Q: What does GW (G0W0@PBEsol) give for cubic perovskite BaZrO₃?
A: The calculated min. direct gap is 4.977 eV.
Experimentally, it has a smallest direct gap of 4.86 eV (cubic perovskite, UV-visible transmittance).